Calculations on the (110) surface of 3C-AlN (film 9.3 angstroms in thickness) with HSE06@PBE yield a calculated minimum vertical band gap of 4.213 eV. Experimentally, AlN (F-43m) has a smallest direct gap of 5.93 eV (film, spectroscopic ellipsometry).
Calculations on the (001) surface of intermetallic Ni3Al4 (C2/m) (film 13.6 angstroms in thickness) with BLYP yield a work function of 3.72 eV.
Calculations on a neutral S interstitial in KCrP2S7 (C2) (33-atom cell, from the pure elements) with PBE yield a formation energy of 0.77 eV.
With HSE06@PBE, we obtain for the (010) surface of orthorhombic CaCl2 (Pnnm) (film 12.8 angstroms in thickness) an E_vac − E_VBM of 8.81 eV.
Calculations on the (010) surface of gallium niobium oxide GaNbO4 (Cmmm) (film 6.7 angstroms in thickness) with PBEsol yield a conduction band minimum below the vacuum level of 4.37 eV.
With r2SCAN+rVV10, we obtain for a sheet of WMoSeTe3 (P21/m) (1 layer) a ΔHf of -0.22 eV atom⁻¹.
With LDA, we obtain for a sheet of ZnSn3O4 (I4mm) (2 layers) (remark: doubtful) a conduction band minimum below the vacuum level of 3.58 eV.
With PBEsol, we obtain for tarbuttite (HZn2PO5) a volume of 10.8 Å³/atom. In the lab, it shows a volume of 10.82 Å³/atom (diffraction).
With MS2, we obtain for the tin hafnium titanium oxide SnHfTi2O8 (P3m1) a directionally averaged hole effective mass (harmonic mean) of 1.587 m₀.
Calculations on the (110) surface of cubic Mn3Ga (Fm-3m) (film 4.0 angstroms in thickness) with PBEsol (remark: not the ground state; doubtful) yield a net spin moment of 0.60 μ_B/atom.
With r²SCAN, we obtain for Cd5BeS3Se3 (P3m1) an a-axis lattice constant of 4.126 Å and a c of 20.46 Å.
Calculations on Ga2Al4AsPSb4 (P3m1) with PBE+D3 (remark: doubtful: it includes the strain energy of another functional's geometry) yield a formation energy referenced to the P3m1 phases of GaAl2PSb2 and GaAl2AsSb2 of -0.623 meV per atom.
Calculations on the (111) surface of cesium tin chloride Cs2SnCl6 (Fm-3m) (film 17.3 angstroms in thickness) with revPBE yield an E_vac − E_VBM of 6.67 eV.
Calculations on a neutral Pd-on-Cd antisite in Pd5CdAs (P4/mmm) (28-atom cell, from the pure elements) with LDA (remark: doubtful: it includes the strain energy of another functional's geometry) yield a formation energy of 1.58 eV.
With LDA, we obtain for the (11-20) surface of TiP-type ZrAs (P63/mmc) (3.8 Å film) a work function of 4.82 eV.
With PBE, we obtain for a neutral interstitial Cu atom in hexagonal CsMgCl3 (30-atom host supercell) a total magnetic moment per cell of 1 μ_B and a max. atomic spin moment ms of 0.267 μ_B.
With PBEsol, we obtain for a (11-20) film of AlCu (about 8 Å thick ({110} on the underlying cubic axes), with Ag for the outermost Cu) (remark: doubtful) a DOS within ~0.2 eV of EF of 0.467 states/eV per atom.
Calculations on the tungsten oxide WO3 (P4/nmm) with PBEsol yield a volume of 13.9 Å³/atom. Experiment gives it a volume of 13.83 Å³/atom (diffraction).
With PET-OMAD-S (machine-learned potential), we obtain for the zirconium tin oxide ZrSnO4 (P21/c) a VRH shear modulus G of 91.78 GPa, a VRH-averaged elastic modulus E of 241.7 GPa, a polycrystalline Poisson's ratio ν (Hill average) of 0.317, an isotropic aggregate VP of 7.162 km/s, a polycrystalline shear wave velocity of 3.710 km/s and a Debye temperature derived from elastic moduli of 549.8 K.
Calculations on the barium titanium tin oxide Ba2TiSnO6 (Fm-3m) with PBEsol yield a static relative permittivity of 30.2.
With PBEsol, we obtain for the (11-20) surface of TaNb2N3 (P-6m2) (4.4 Å film) a surface energy of 3.32 J m-2.
With r²SCAN, we obtain for O substituting for N (next to 6 Mo) in Mo3CrN4 (P-6m2) (1 in 16) (remark: doubtful) an energy of substitution of -0.66 eV.
Calculations on a sheet of In4Se3S (Pm) (1 layer) with r2SCAN+D3(BJ) yield a cleaving energy of 0.25 J m-2.
With PBEsol, we obtain for a Hf substitutional on Zr (next to 2 Al, 3 Pb and 6 Zr) in intermetallic Zr4AlPb (P-6m2) (substituted fraction x = 1/24) an a-axis lattice constant of 4.983 Å, a c of 5.887 Å, an average distance from the dopant site to its 11 nearest neighbors of 3.082 Å and a volumetric strain based on volume per atom of -0.131 %.